Simulation summary

compound	symmetry	system	theory	remark	result	experiment
Al$_{3}$Ti$_{3}$In$_{2}$	No. 38	on the lattice of Mg3Ti3In2	DFT-r2SCAN	-	calculated energy band gap 0.00 eV	-
NaMnSb	No. 129	-0.5% uniaxial strain along [100]	DFT-HSE06	-	highest Γ-point phonon frequency of the simulation cell 204.1 1/cm; maximum site-projected spin moment 4.594 μB; strain-induced change in total energy 0.076 meV atom⁻¹; tension-positive uniaxial stress -0.226 GPa	unstrained NaMnSb (P4/nmm): ordered moment 4.08 μB (powder, for Mn, 24 K, neutron diffraction)
LuNbS4	C2/c	-	HLE17	-	electron effective mass 0.50 mₑ	-
ordered Mg$_{0.75}$Cd$_{0.25}$O	No. 65	at 15 GPa	PET-OMat-S (machine-learned potential)	-	isotropic average of the lattice thermal conductivity tensor at room temperature 13.77 W m⁻¹ K⁻¹; average κ$_{L}$ at room temperature (isotopically pure) 14.39 W m⁻¹ K⁻¹	-
Co$_{2}$ZnGe$_{2}$	No. 164	-	HSEsol	-	electronic density of states near the Fermi level (within about 0.2 eV) 0.380 states/eV per atom	-
AgSn$_{2}$	No. 225	-0.8% biaxial strain in the (111) plane	r2SCAN+SOC	doubtful	electronic density of states near the Fermi level (within about 0.2 eV) 0.478 states/eV per atom; ⟨v$_{F}$⟩ 10.50 10⁵ m/s	-
body-centered cubic Mo	-	-1.5% uniaxial strain along [001]	DFT (LDA)	-	basal-plane ρλ 5.965 10⁻¹⁶ Ω m²; ρ$_{0λ}$ along c 5.818 10⁻¹⁶ Ω m²	-
KRbNaInF6	F-43m	-	DFT-HSE06	-	volume per atom 16.4 A^3/atom	-
TiNi5Al4	P4/mmm	-	MACE-MPA-0 (machine-learned potential)	-	volume per atom 12.3 A^3/atom	-
AuBiS2	R-3m	+1.5% biaxial strain in the (0001) plane	QSGW	-	calculated minimum direct band gap 2.603 eV	-
InScAl$_{3}$Sb$_{5}$	No. 44	-	r2SCANh	-	calculated energy band gap 1.44 eV	-
monoclinic Hf₂TiRuN₄	P2/m	-	DFT-PBEsol	-	softest optical mode frequency at q = 0 (negative if unstable) -56.02 1/cm	-
TaMo$_{2}$	No. 63	on the lattice of WMo2	AM05	-	electronic density of states near the Fermi level (within about 0.2 eV) 0.496 states/eV per atom	-
MgAu2ZnGa	P3m1	-	DFT-HSE06	-	volume per atom 18.5 A^3/atom	-
WMoPt2Al4	Pmmm	-	BEEF-vdW	-	electronic density of states near the Fermi level (within about 0.2 eV) 0.735 states/eV per atom	-
Sr$_{2}$CuZn	No. 160	+3.6% uniaxial strain along [11-20], other dimensions held	r2SCAN+SOC	-	electronic density of states near the Fermi level (within about 0.2 eV) 0.683 states/eV per atom; ⟨v$_{F}$⟩ 5.151 10⁵ m/s	-
VWN	No. 74	-	DFT-PBEsol	-	intrinsic resistivity at 300 K 31.1 micro-ohm cm	-
CaRhSi	P4/nmm	-	MACE-MPA-0 (machine-learned potential)	-	K$_{0}$ 76 GPa	-
FeAsSiO	No. 99	-	DFT-r2SCAN	not the ground state; doubtful: the run may have ended in a false, metastable or unconverged electronic or spin state; without LO-TO splitting	highest Γ-point phonon frequency 571 1/cm	-
Ag$_{3}$AuSe$_{2}$	No. 155	-	PET-MAD-S 1.6 (machine-learned potential)	-	volume per atom 22.4 A^3/atom	Ag3AuSe2 (I4132): volume 20.52 Å³/atom (diffraction)
NaBaAgSnTeS$_{3}$	No. 1	-	DFT-PBEsol	-	volume per atom 26.8 A^3/atom	-
Sc4CB	P2/m	-	DFT-r2SCAN	-	electronic density of states near the Fermi level (within about 0.2 eV) 0.894 states/eV per atom; Drude plasma energy ħω_p averaged over directions 2.643 eV; direction-averaged ρλ 17.33 10⁻¹⁶ Ω m²	-
BeO	P42/mnm	-2% uniaxial strain along [110]	MN15	-	calculated minimum direct band gap 10.80 eV; strain-induced change in total energy 3.152 meV atom⁻¹; tension-positive uniaxial stress -6.714 GPa	unstrained BeO (P63mc): band gap 10.6 eV
ordered Zr$_{0.5}$Ti$_{0.5}$PtSi	No. 115	-2.4% biaxial strain in the (100) plane	DFT-PBEsol	-	strain-induced change in total energy 20.08 meV atom⁻¹; average in-plane stress (σ$_{xx}$ + σ$_{yy}$)/2 (tensile > 0) -7.882 GPa	-